Computed values

[mBEEF] Al3IrFe2 (space group P4/mmm) (remark: doubtful: it includes the strain energy of another functional's geometry): formation energy = -0.6 eV per atom
[DFT (PBEsol)] Zn11Eu (space group I41/amd): formation energy = -0.2 eV per atom
[DFT (PBEsol)] NbTaScYO8 (space group P2): formation energy = -3.3 eV per atom
[DFT (PBEsol)] TaCaN2 (space group R-3m): formation energy = -1.4 eV per atom [observed: formation enthalpy -643.7 kJ/mol, or -1.668 eV/atom (powder, high-temperature oxide melt drop solution calorimetry)]
[PET-OMat-S (machine-learned potential)] PbNi9Ge2 (space group P-3m1): formation energy = -0.1 eV per atom
[r²SCAN+D3(BJ)-ATM] InGeS3 (space group P-31m): formation energy = -0.6 eV per atom
[DFT (PBEsol)] Al2InVSr2S8 (space group P-42m): formation energy = -1.3 eV per atom
[DFT (PBEsol)] Hg4BeS5 (space group I-4): formation energy = -0.3 eV per atom
[SevenNet-l3i5 (machine-learned potential)] Pt4ThLaSi4 (space group Cmmm): formation energy = -1.0 eV per atom
[DFT (LDA)] ZnHgSTe (space group Cm) (remark: doubtful: it includes the strain energy of another functional's geometry): formation energy = -0.3 eV per atom
[SCAN] MoHf5Si4 (space group P4/m) (remark: doubtful: it includes the strain energy of another functional's geometry): formation energy = -0.8 eV per atom
[DFT (r2SCAN)] Ta2TiSi2Ge4 (space group C2): formation energy = -0.3 eV per atom
[r²SCAN+rVV10] In2Ni2Mg3 (space group R-3m) (remark: doubtful: it includes the strain energy of another functional's geometry): formation energy = -0.2 eV per atom
[DFT (LDA)] Cu8Ge (space group I4/mmm) (remark: doubtful: it includes the strain energy of another functional's geometry): formation energy = 0.0 eV per atom
[hybrid DFT (HSE06)] rutile ruthenium(IV) oxide (remark: doubtful: it includes the strain energy of another functional's geometry): formation energy = -1.0 eV per atom [observed: formation enthalpy -313.5 kJ/mol (298.15 K, solid-electrolyte emf with measured heat capacities)]
[r²SCAN+SOC] Zn4AgAu5 (space group P4/mmm) (remark: doubtful: it includes the strain energy of another functional's geometry): formation energy = -0.2 eV per atom
[r²SCAN+D3(BJ)] IrLi2Br6 (space group P-31m): formation energy = -1.1 eV per atom
[MACE-MPA-0 (machine-learned potential)] Sn2MnMg3Br18 (space group P-1): formation energy = -1.0 eV per atom
[DFT (r2SCAN)] GaNiTi4N2 (space group P-6m2): formation energy = -1.2 eV per atom
[hybrid DFT (HSE06)] Al5Rh4Ir (space group P4/mmm) (remark: doubtful: it includes the strain energy of another functional's geometry): formation energy = -1.3 eV per atom
[DFT (PBEsol)] Ba2ZnNAs (space group P21/m): formation energy = -0.8 eV per atom
[DFT (r2SCAN)] NiSc2As (space group Amm2): formation energy = -1.0 eV per atom
[r²SCAN+SOC] Bi3La4Te (space group I4/mmm) (remark: doubtful: it includes the strain energy of another functional's geometry): formation energy = -1.5 eV per atom
[DFT (PBEsol)] GaMnZr2Hf3Sb2 (space group Amm2): formation energy = -0.4 eV per atom
[DFT (PBEsol)] HgCdTl4Se4 (space group P2/m): formation energy = -0.2 eV per atom
[DFT (LDA)] SnSi3S4Te4 (space group P1) (remark: doubtful: it includes the strain energy of another functional's geometry): formation energy = -0.3 eV per atom
[DFT (PBEsol)] Zr2Ta2MoC5 (space group Imm2): formation energy = -0.6 eV per atom
[hybrid DFT (HSE06)] Ga2Al3N5 (space group C2/m): formation energy = -0.8 eV per atom
[DFT (PBEsol)] Ru3NbTi2 (space group P4/mmm): formation energy = -0.6 eV per atom
[r²SCAN+rVV10] AlAuTa2 (space group P4/mmm) (remark: doubtful: it includes the strain energy of another functional's geometry): formation energy = -0.2 eV per atom
[DFT (PBEsol)] Ag2Ga2SO3 (space group C2): formation energy = -1.0 eV per atom
[MACE-MPA-0 (machine-learned potential)] Ga4Ag2PdBa (space group R-3m): formation energy = -0.3 eV per atom